Computed values

PdBrCl (P-1) / r2SCAN+rVV10 / computed band gap 0.7 eV
AlCsTe2 (C2/c) / HSEsol / computed band gap 2.8 eV
Cu2Li4Se3 (I4/mmm) / r2SCANh / computed band gap 2.4 eV
PdTeCl (Pmmn) / HSEsol / computed band gap 1.1 eV
hexagonal LaBr3 / hybrid DFT (HSE06) / computed band gap 4.6 eV; vs measured: optical gap = 5.4 eV (10 K, synchrotron luminescence excitation spectra)
Ca2NiO4 (I4/mmm) / hybrid DFT (HSE06) / computed band gap 0.0 eV
Sc3SbTe3 (P2_1/m) / DFT (r2SCAN) / computed band gap 0.0 eV
CdAu2O4 (I41/a) / hybrid DFT (HSE06) / computed band gap 3.0 eV
PdScB (F-43m) / DFT (r2SCAN) / computed band gap 0.0 eV
Ni2BiNaO6 (P312) / hybrid DFT (HSE06) / computed band gap 2.4 eV
Cs4Sr(O2)3 (P-6m2) / hybrid DFT (HSE06) / computed band gap 2.0 eV
Be3N2 (P6_3/mmc) / r2SCANh / computed band gap 4.7 eV; vs measured: Be3N2 (Ia-3): band gap = 3.8 eV (film, ellipsometry)
Be3K2SiAs4 (Cm) / DD-RSH-CAM with spin-orbit coupling / computed band gap 0.8 eV
InLiSi2Se6 (Cc) / hybrid DFT (HSE06) / computed band gap 2.9 eV
CaLuAu2Si2 (P-6m2), no spin / DFT (r2SCAN) / computed band gap 0.0 eV
BaKSb (F-43m) / hybrid DFT (HSE06) / computed band gap 1.8 eV
B1 RbI / HSEsol / computed band gap 4.8 eV; vs measured: band gap = 6.1 eV (rocksalt)
rock-salt BaS, start: HSE06 / GW (G0W0 from HSE06) / computed band gap 4.1 eV; vs measured: band gap = 3.88 eV
chalcopyrite CuGaTe2 (I-42d) / DD-r2SCANH with spin-orbit coupling / computed band gap 1.0 eV; vs measured: band gap = 1.23 eV (chalcopyrite)
V2Cu3Li3O8 (P1) / DFT (r2SCAN) / computed band gap 1.3 eV
Ag3K2CsP2 (R-3m) / hybrid DFT (HSE06) / computed band gap 1.7 eV
Sr2InTaO6 (P21/c) / hybrid DFT (HSE06) / computed band gap 5.9 eV; vs measured: band gap = 3.84 eV (powder, diffuse reflectance)
U3Rb2O9 (Pmmm) / hybrid DFT (HSE06) / computed band gap 2.8 eV
Pt2PdCl6 (C2/m) / hybrid DFT (HSE06) / computed band gap 1.7 eV